Simulation summary

OsK2Cl5Br (space group I4mm, No. 107), under biaxial strain of +3% in the (001) plane by DFT (PBE) -> a 7.316 Å, c-axis length 9.819 Å, crystallographic density D_x 3.321 g/cm3, average nearest-neighbor distance 2.640 Å, minimum distance from Cl to its nearest neighbors 2.352 Å, longest Cl–X distance (X = first-shell neighbor) 2.355 Å
Zn2NaKF6 (space group Fm-3m, No. 225), under 3 GPa by DFT (PBE) -> a 8.076 Å, crystallographic density D_x 3.870 g/cm3, average nearest-neighbor distance 2.186 Å, minimum distance from K to its nearest neighbors 2.855 Å, longest K–X distance (X = first-shell neighbor) 2.855 Å, volume strain ε_V -3.666 %
MoWSSe3 (space group P3m1, No. 156) by PBE+D3(BJ) -> a 3.243 Å, c-axis length 12.58 Å, crystallographic density D_x 7.952 g/cm3, average nearest-neighbor distance 2.488 Å
orthorhombic tungsten diphosphide by DFT (PBE) -> a 3.187 Å, unit-cell edge length b 11.22 Å, c-axis length 5.003 Å, crystallographic density D_x 9.129 g/cm3, average nearest-neighbor distance 2.278 Å, minimum distance from P to its nearest neighbors 2.169 Å [measured: a = 3.168, b = 11.165, c = 4.975 Å (295 K, X-ray diffraction, on the paper's own axes), density = 9.17 g/cm³ (MoP2 type)]
PtIrTi2Si4 (space group Pm, No. 6), under biaxial strain of -3% in the (100) plane by DFT (LDA) -> a 5.200 Å, unit-cell edge length b 3.812 Å, c-axis length 5.413 Å, crystallographic density D_x 9.217 g/cm3, average nearest-neighbor distance 2.448 Å, minimum distance from Ti to its nearest neighbors 2.525 Å
MoNbO4 (space group C2/m, No. 12), under biaxial strain of +2.4% in the (010) plane by DFT (r2SCAN) -> a 9.544 Å, unit-cell edge length b 3.984 Å, c-axis length 8.202 Å, crystallographic density D_x 5.870 g/cm3, average nearest-neighbor distance 1.987 Å, minimum distance from Nb to its nearest neighbors 1.985 Å
CrMnP2S6 (space group C2), +1.5% biaxial strain in the (001) plane by rev-vdW-DF2 -> a 5.984 Å, unit-cell edge length b 10.37 Å, c-axis length 6.517 Å, crystallographic density D_x 3.112 g/cm3, average nearest-neighbor distance 2.164 Å, minimum distance from P to its nearest neighbors 2.081 Å
CdGeNP (space group P3m1, No. 156), under 2 GPa by DFT (PBE) -> a 3.683 Å, c-axis length 6.235 Å, crystallographic density D_x 5.214 g/cm3, average nearest-neighbor distance 2.063 Å, average P-site bond length (4 nearest neighbors) 2.437 Å
ordered Si0.5Ge0.5 (space group Pmm2, No. 25), under biaxial strain of +0.8% in the (001) plane by DFT (PBE) -> a 3.993 Å, unit-cell edge length b 7.990 Å, c-axis length 5.553 Å, crystallographic density D_x 3.776 g/cm3, average nearest-neighbor distance 2.408 Å, minimum distance from Ge to its nearest neighbors 2.419 Å
SnAgLi2 (space group Fm-3m, No. 225) by DFT (LDA) -> a 6.307 Å, crystallographic density D_x 6.367 g/cm3, average nearest-neighbor distance 2.731 Å [measured: a = 6.565 Å (diffraction)]
AuAgB2C2 (space group P-3m1, No. 164) by rev-vdW-DF2 -> a 2.756 Å, c-axis length 10.14 Å, crystallographic density D_x 8.726 g/cm3, average nearest-neighbor distance 1.969 Å, minimum distance from Au to its nearest neighbors 2.756 Å, longest Au–X distance (X = first-shell neighbor) 2.756 Å
ordered Ga0.25Sc0.75N (space group Pmm2, No. 25), under 4 GPa by DFT (PBE) -> a 3.594 Å, unit-cell edge length b 4.485 Å, c-axis length 6.330 Å, crystallographic density D_x 4.241 g/cm3, average nearest-neighbor distance 2.065 Å, minimum distance from Sc to its nearest neighbors 2.057 Å
PtNiGeSi (space group Pmn21), +0.75% biaxial strain in the (100) plane by DFT (PBEsol) -> a 3.497 Å, unit-cell edge length b 5.489 Å, c-axis length 5.920 Å, crystallographic density D_x 10.36 g/cm3, average nearest-neighbor distance 2.372 Å, minimum distance from Ni to its nearest neighbors 2.410 Å
ordered AlP0.25As0.75 (space group Pmm2, No. 25) by DFT (r2SCAN) -> a 3.977 Å, unit-cell edge length b 7.959 Å, c-axis length 5.620 Å, crystallographic density D_x 3.394 g/cm3, average nearest-neighbor distance 2.416 Å, minimum distance from Al to its nearest neighbors 2.381 Å
Ge2SiN4 (space group I-42d) by DFT (r2SCAN) -> a 6.728 Å, c-axis length 6.610 Å, crystallographic density D_x 5.092 g/cm3, average nearest-neighbor distance 1.770 Å, minimum distance from Si to its nearest neighbors 1.739 Å, longest Si–X distance (X = first-shell neighbor) 1.739 Å
Nb2Ti3N5 (space group Immm, No. 71), under biaxial strain of -1% in the (001) plane by DFT (r2SCAN) -> a 2.992 Å, unit-cell edge length b 4.271 Å, c-axis length 15.51 Å, crystallographic density D_x 6.692 g/cm3, average nearest-neighbor distance 2.116 Å, minimum distance from N to its nearest neighbors 2.092 Å
ordered Si0.5Sn0.5 (space group Imm2, No. 44), +1% uniaxial strain parallel to [100] by DFT (PBEsol) -> a 4.261 Å, unit-cell edge length b 4.247 Å, c-axis length 29.84 Å, crystallographic density D_x 4.514 g/cm3, average nearest-neighbor distance 2.567 Å, minimum distance from Si to its nearest neighbors 2.455 Å
Zr2CSn MAX phase (space group P63/mmc, No. 194) by DFT (r2SCAN) -> a 3.379 Å, c-axis length 14.63 Å, crystallographic density D_x 7.186 g/cm3, average nearest-neighbor distance 2.512 Å, minimum distance from C to its nearest neighbors 2.315 Å, longest C–X distance (X = first-shell neighbor) 2.315 Å [measured: a = 3.358, c = 14.57 Å (211 MAX phase), density = 7.16 g/cm³ (211 MAX phase, theoretical density from lattice parameters)]
MoW2NbS8 (space group P3m1, No. 156), under biaxial strain of +1% in the (0001) plane by PBE+D3(BJ) -> a 3.219 Å, c-axis length 23.97 Å, crystallographic density D_x 6.278 g/cm3, average nearest-neighbor distance 2.426 Å, minimum distance from S to its nearest neighbors 2.414 Å, longest S–X distance (X = first-shell neighbor) 2.448 Å
CuLi2AgS2 (space group P-6m2, No. 187), under 4 GPa by DFT (PBEsol) -> a 4.033 Å, c-axis length 6.149 Å, crystallographic density D_x 4.781 g/cm3, average nearest-neighbor distance 2.478 Å, minimum distance from Ag to its nearest neighbors 2.329 Å, longest Ag–X distance (X = first-shell neighbor) 2.329 Å
W3Nb3C4 (space group P4mm, No. 99), under 2.5 GPa by DFT (r2SCAN) -> a 3.116 Å, c-axis length 12.48 Å, crystallographic density D_x 12.03 g/cm3, average nearest-neighbor distance 2.124 Å, mean first-shell distance ⟨R⟩ for the W site 2.159 Å
MoCrO6 (space group P21/m, No. 11), under biaxial strain of -1.5% in the (001) plane by rev-vdW-DF2 -> a 3.981 Å, unit-cell edge length b 3.522 Å, c-axis length 13.97 Å, crystallographic density D_x 4.137 g/cm3, average nearest-neighbor distance 1.707 Å, minimum distance from Mo to its nearest neighbors 1.684 Å
Cu2Co2PtIr (space group P3m1, No. 156), +1.5% uniaxial strain parallel to [0001] by DFT (PBEsol) -> a 2.617 Å, c-axis length 25.39 Å, crystallographic density D_x 13.94 g/cm3, average nearest-neighbor distance 2.542 Å, minimum distance from Pt to its nearest neighbors 2.617 Å, longest Pt–X distance (X = first-shell neighbor) 2.703 Å
alpha-CdSO4 (space group Pmn21), -3% uniaxial strain along [001] by DFT (PBE) -> a 6.668 Å, unit-cell edge length b 4.860 Å, c-axis length 4.740 Å, crystallographic density D_x 4.506 g/cm3, average nearest-neighbor distance 1.621 Å, minimum distance from O to its nearest neighbors 1.484 Å [measured: CdSO4 (Pmn21): a = 6.558, b = 4.698, c = 4.719 Å (diffraction, on the paper's own axes); unstrained CdSO4 (rhombic, Pmn21): density = 4.69 g/cm³]
Cu2O (space group Pn-3m), -1.5% uniaxial strain along [111] by DFT (PBEsol) -> a 4.231 Å, crystallographic density D_x 6.275 g/cm3, average nearest-neighbor distance 1.832 Å, minimum distance from O to its nearest neighbors 1.831 Å, longest O–X distance (X = first-shell neighbor) 1.833 Å, average lateral strain 0.715 % [measured: unstrained Cu2O (cubic, Pn-3m): a = 4.26 Å, density = 6 g/cm³ (298 K)]
hafnium disilicide (space group Fddd, No. 70) by DFT (PBEsol) -> a 4.998 Å, unit-cell edge length b 8.508 Å, c-axis length 8.863 Å, crystallographic density D_x 8.271 g/cm3, average nearest-neighbor distance 2.621 Å, minimum pair distance r_min around Hf sites 2.666 Å [measured: HfSi2 (C49, Cmcm): density = 7.97 g/cm³]
ZrHf2Cr3N6 (space group Amm2, No. 38), under 8 GPa by DFT (PBEsol) -> a 4.324 Å, unit-cell edge length b 4.326 Å, c-axis length 12.80 Å, crystallographic density D_x 9.547 g/cm3, average nearest-neighbor distance 2.063 Å, minimum distance from Zr to its nearest neighbors 2.164 Å
Pb3CdSn2S6 (space group Cmmm), -1.5% biaxial strain in the (100) plane by DFT (r2SCAN) -> a 5.902 Å, unit-cell edge length b 17.15 Å, c-axis length 5.786 Å, crystallographic density D_x 6.599 g/cm3, average nearest-neighbor distance 2.778 Å, minimum distance from Pb to its nearest neighbors 2.834 Å
TaBiO2Se2 (space group Cmmm, No. 65) by DFT (PBE) -> a 7.495 Å, unit-cell edge length b 10.44 Å, c-axis length 3.150 Å, crystallographic density D_x 7.815 g/cm3, average nearest-neighbor distance 2.288 Å
PbCsIClBr (space group Pmmm, No. 47) by DFT (PBEsol) -> a 5.607 Å, unit-cell edge length b 5.907 Å, c-axis length 6.300 Å, crystallographic density D_x 4.635 g/cm3, average nearest-neighbor distance 3.157 Å
half-Heusler NiMnSb (space group F-43m) by DFT (PBE) -> a 5.909 Å, crystallographic density D_x 7.578 g/cm3, average nearest-neighbor distance 2.559 Å [measured: a = 5.922 Å (C1_b), density = 7530 kg/m³ (C1_b half-Heusler)]
Ga4In3P7 (space group R3m, No. 160), under biaxial strain of -3% in the (0001) plane by DFT (PBEsol) -> a 3.856 Å, c-axis length 69.60 Å, crystallographic density D_x 4.670 g/cm3, average nearest-neighbor distance 2.379 Å, minimum distance from P to its nearest neighbors 2.336 Å, longest P–X distance (X = first-shell neighbor) 2.530 Å